When orthorhombic Ni3(AsO4)2 is calculated with r²SCAN+DMFT at 600 K with no U on the anions, the photon energy at which an insulator's DMFT absorption coefficient reaches 5 μm⁻¹ is 3.9 eV, the DMFT solar absorptance of an insulating film 200 nm thick is 1 %, the DMFT absorption coefficient at 633 nm is 0.0 per μm, the DMFT reflectance at 633 nm is 11 % and the paramagnetic-phase gap from DMFT optics is 2.7 eV.

We ran r²SCAN+DMFT at 600 K with no U on the anions on CaMnTe2 (P-4m2) and found that its photon energy at which an insulator's DMFT absorption coefficient reaches 5 μm⁻¹ is 2.9 eV, its share of incident solar energy absorbed by a 200 nm thin film in DMFT is 12.2 %, its DMFT absorption coefficient at 633 nm is 0.0 per μm, its DMFT reflectance at 633 nm is 17 % and its paramagnetic-phase gap from DMFT optics is 2.3 eV.

We ran PBEsol+DMFT at 600 K with no U on the anions on Fe-langasite Sr3Fe3NbSi2O14 and found that its photon energy at which an insulator's DMFT absorption coefficient reaches 5 μm⁻¹ is 3.3 eV, its DMFT absorption coefficient at 633 nm is 0.0 per μm, its DMFT reflectance at 633 nm is 11 %, its paramagnetic-phase gap from DMFT optics is 3.0 eV and its DMFT solar absorptance of an insulating film 200 nm thick is 3 %.

We ran PBEsol+DMFT at 600 K with no U on the anions on Ba2Fe2As4O11 (I4/mcm) and found that its photon energy at which an insulator's DMFT absorption coefficient reaches 5 μm⁻¹ is 3.6 eV, its DMFT absorption coefficient at 633 nm is 0.0 per μm, its DMFT reflectance at 633 nm is 12 %, its paramagnetic-phase gap from DMFT optics is 2.8 eV and its share of incident solar energy absorbed by a 200 nm thin film in DMFT is 2 %.

When monoclinic Mg2CoNb2O8 (C2/c, No. 15) is calculated with PBEsol+DMFT at 600 K with no U on the anions, the photon energy at which an insulator's DMFT absorption coefficient reaches 5 μm⁻¹ is 3.2 eV, the DMFT absorption coefficient at 633 nm is 0.0 per μm, the DMFT reflectance at 633 nm is 16 %, the paramagnetic-phase gap from DMFT optics is 2.5 eV and the DMFT solar absorptance of an insulating film 200 nm thick is 7 %.

When orthorhombic FeSbO4 (Cmmm, No. 65) is calculated with PBEsol+DMFT at 600 K with no U on the anions, the photon energy at which an insulator's DMFT absorption coefficient reaches 5 μm⁻¹ is 2.7 eV, the DMFT absorption coefficient at 633 nm is 1.7 per μm, the DMFT reflectance at 633 nm is 15 %, the paramagnetic-phase gap from DMFT optics is 0.8 eV and the DMFT solar absorptance of an insulating film 200 nm thick is 27 %.

When trigonal Na3V3O8 (P-3, No. 147) is calculated with r²SCAN+DMFT at 600 K with no U on the anions, the photon energy at which an insulator's DMFT absorption coefficient reaches 5 μm⁻¹ is 2.0 eV, the share of incident solar energy absorbed by a 200 nm thin film in DMFT is 42.8 %, the DMFT absorption coefficient at 633 nm is 4.9 per μm and the DMFT reflectance at 633 nm is 18 %.

We ran PBEsol+DMFT at 600 K with no U on the anions on α-NaFeO2 and found that its photon energy at which an insulator's DMFT absorption coefficient reaches 5 μm⁻¹ is 3.7 eV, its DMFT absorption coefficient at 633 nm is 0.0 per μm, its DMFT reflectance at 633 nm is 9 %, its paramagnetic-phase gap from DMFT optics is 3.3 eV and its DMFT solar absorptance of an insulating film 200 nm thick is 1 %.

We ran r²SCAN+DMFT at 600 K with no U on the anions on triclinic NiV2O6 (P-1, No. 2) and found that its photon energy at which an insulator's DMFT absorption coefficient reaches 5 μm⁻¹ is 2.6 eV, its share of incident solar energy absorbed by a 200 nm thin film in DMFT is 16.7 %, its DMFT absorption coefficient at 633 nm is 0.0 per μm, its DMFT reflectance at 633 nm is 20 % and its paramagnetic-phase gap from DMFT optics is 2.3 eV.

We ran r²SCAN+DMFT at 600 K with no U on the anions on schafarzikite-type NiSb2O4 and found that its photon energy at which an insulator's DMFT absorption coefficient reaches 5 μm⁻¹ is 3.1 eV, its DMFT solar absorptance of an insulating film 200 nm thick is 7 %, its DMFT absorption coefficient at 633 nm is 0.0 per μm, its DMFT reflectance at 633 nm is 16 % and its paramagnetic-phase gap from DMFT optics is 2.5 eV.

In the lab, Fe2O3 (R-3c) shows a band gap of 2.0 eV (hematite (corundum type), literature experiment). When hematite (Fe2O3) is calculated with PBEsol+DMFT at 600 K with no U on the anions, the photon energy at which an insulator's DMFT absorption coefficient reaches 5 μm⁻¹ is 3.1 eV, the DMFT absorption coefficient at 633 nm is 0.0 per μm, the DMFT reflectance at 633 nm is 11 %, the paramagnetic-phase gap from DMFT optics is 3.0 eV and the share of incident solar energy absorbed by a 200 nm thin film in DMFT is 5.1 %.

When Ba2MnO4 (I4/mmm) is calculated with r²SCAN+DMFT at 600 K with no U on the anions, the photon energy at which an insulator's DMFT absorption coefficient reaches 5 μm⁻¹ is 1.8 eV, the DMFT solar absorptance of an insulating film 200 nm thick is 47 %, the DMFT absorption coefficient at 633 nm is 6.4 per μm and the DMFT reflectance at 633 nm is 21 %.

We ran PBEsol+DMFT at 600 K with no U on the anions on tetragonal Ba5Y8Mn4O21 (I4/m, No. 87) and found that its photon energy at which an insulator's DMFT absorption coefficient reaches 5 μm⁻¹ is 3.6 eV, its DMFT absorption coefficient at 633 nm is 0.0 per μm, its DMFT reflectance at 633 nm is 14 %, its paramagnetic-phase gap from DMFT optics is 2.1 eV and its DMFT solar absorptance of an insulating film 200 nm thick is 5 %.

When NiRuF6 (R-3) is calculated with r²SCAN+DMFT at 600 K with no U on the anions, the photon energy at which an insulator's DMFT absorption coefficient reaches 5 μm⁻¹ is 3.3 eV, the share of incident solar energy absorbed by a 200 nm thin film in DMFT is 20.9 %, the DMFT absorption coefficient at 633 nm is 0.9 per μm and the DMFT reflectance at 633 nm is 8 %.

We ran r²SCAN+DMFT at 600 K with no U on the anions on orthorhombic MgV2O5 (Cmcm, No. 63) and found that its photon energy at which an insulator's DMFT absorption coefficient reaches 5 μm⁻¹ is 1.9 eV, its share of incident solar energy absorbed by a 200 nm thin film in DMFT is 36 %, its DMFT absorption coefficient at 633 nm is 6.3 per μm and its DMFT reflectance at 633 nm is 14 %.

We ran PBEsol+DMFT at 600 K with no U on the anions on cubic CaFe3Ti4O12 (Im-3, No. 204) and found that its photon energy at which an insulator's DMFT absorption coefficient reaches 5 μm⁻¹ is 1.3 eV, its DMFT absorption coefficient at 633 nm is 11.2 per μm, its DMFT reflectance at 633 nm is 24 %, its paramagnetic-phase gap from DMFT optics is 0.5 eV and its DMFT solar absorptance of an insulating film 200 nm thick is 71 %.